Computed values

crystal  symmetry  system  theory  remark  calculated band gap [eV]  experiment
AgGaO₄Zn₂  I-42m  -  r2SCAN meta-GGA  -  0.5  -
NiMnF8  Pmmn  -  HSE06 hybrid DFT  -  3.0  -
Ce3BiGe4O16  C222  -  HSE06 hybrid DFT  -  0.6  -
Cl₃₁KRe₈Se₈Te₈  P1  -  HSE06+D3  -  1.9  -
Ac₂AuRb₃S₄  P2₁/m  -  HSE06 hybrid DFT  -  1.4  -
Al₃Cd₂Cu₃Se₂Te₆  P2  -  DD-r2SCANH with spin-orbit coupling  -  1.7  -
F₅H₂K₃O₂Zn₂  C2  -  HSE06 hybrid DFT  -  5.9  -
rhombohedral CuLaO₃  -  -  HSE06 hybrid DFT  -  1.7  -
Ba₅BiGe₅KO₂₁Zn₃  P2₁  -  HSE06 hybrid DFT  -  2.4  -
Ba4Ti8As8O3  P4/mmm  -  r2SCAN meta-GGA  -  0.0  -
Mg2SnS4  Fd-3m  -  HSE06 hybrid DFT  -  1.5  Mg2SnS4 (orthorhombic, Pnma): band gap = 2.05 eV (approximate)
wurtzite AlP  P6₃mc  -  HSE06 hybrid DFT  -  2.7  AlP (F-43m): band gap = 2.52 eV
MgZn3TeS3  Cm  -  HSE06 hybrid DFT  -  2.9  -
Bi3(TeO6)(BO3)  P63  -  r2SCAN meta-GGA  -  3.3  -
AuLu₃O₆  P-1  -  HSE06 hybrid DFT  -  3.5  -
BaCaIN  R3m  -  DD-r2SCANH with spin-orbit coupling  -  3.1  -
AlBa₃FHNO₃  P2₁2₁2₁  -  HSE06 hybrid DFT  -  4.9  -
AlGa₇P₈  F-43m  -  HSE06 hybrid DFT  -  2.2  -
As₆Ca₉O₂₆Zn  P1  -  HSE06 hybrid DFT  -  4.2  -
MgTe  F-43m  start: r²SCAN  GW (G0W0 from r2SCAN)  -  4.1  band gap = 3.6 eV
AlGa₂P₃  P3m1  -  HSE06 hybrid DFT  -  2.2  -
CsGe₂PdRb  C2  -  r2SCAN+rVV10  -  0.0  -
Cs₂Sc₉Te₁₂  P-31m  -  r2SCAN meta-GGA  -  0.0  -
Li₁₂Mo₅O₂₄W  P1  -  HSE06 hybrid DFT  -  6.2  -
CaO₅SiSr₂  P4/ncc  -  HSE06 hybrid DFT  -  5.5  -
PbZnF6  R-3  -  HSE06 hybrid DFT  -  4.1  -
BeS₄Zn₃  I-42m  -  r2SCAN+rVV10  -  3.4  -
La₇O₂₄Sc₈Th  Pm  -  HSE06 hybrid DFT  -  0.0  -
CaN₂Si  I-42d  -  HSE06 hybrid DFT  -  5.4  CaN2Si (Pbca): optical gap = 4.5 eV (at an unstated temperature, by diffuse reflectance)
InS₃SeSmSr  Pnma  -  r2SCAN+rVV10  4f levels left out  2.5  -
MgAl2C2  P42/nmc  -  HSEsol  -  2.6  -
K15Sc7Ir8O30  Cm  -  HSE06 hybrid DFT  -  3.6  -